| Formula | Space group | Case | Functional | Calculated band gap [eV] | lab value |
|---|---|---|---|---|---|
| ordered In0.5Ga0.5N | #160 | 8 GPa | PBE0-1/3 | 2.76 | In0.5Ga0.5N (alloy, wurtzite, P63mc): band gap 1.75 eV (film, 295 K, optical absorption) |
| Al2 Ba3 O9 W1 | #164 | - | vdW-DF3-opt1 | 2.54 | - |
| Cs2 Pt3 Te4 | #69 | - | DD-r²SCANH | 1.88 | - |
| Co1 Fe1 Ni2 | #123 | -2% biaxial strain parallel to (001) | HSE | 0.00 | - |
| CdPb5S2Se4 | P1 | - | HSE | 0.99 | - |
| Hf1 O4 Si1 | #11 | - | DFT-LDA | 4.99 | Hf1 O4 Si1 (amorphous): band gap 6.0 eV |
| F4 Nb1 | #139 | under uniaxial strain of -2% in the [100] direction | HSE | 0.00 | - |
| As1 Cs4 P3 Zn4 | #44 | - | r²SCAN | 0.63 | - |
| C2 P1 Ta3 | #194 | in the Zr3C2P lattice | HSE | 0.00 | - |
| Ga1 In1 O4 Zn1 | #160 | under uniaxial strain of -2% in the [0001] direction | DFT-LDA | 1.30 | unstrained Ga1 In1 O4 Zn1 (R-3m): band gap 3.5 eV (single crystal) |
| ScZn2 | Cmmm | - | HSE | 0.00 | - |
| Ca2 Ni1 Rh1 Zn1 | #44 | 3 GPa | HISS | 0.00 | - |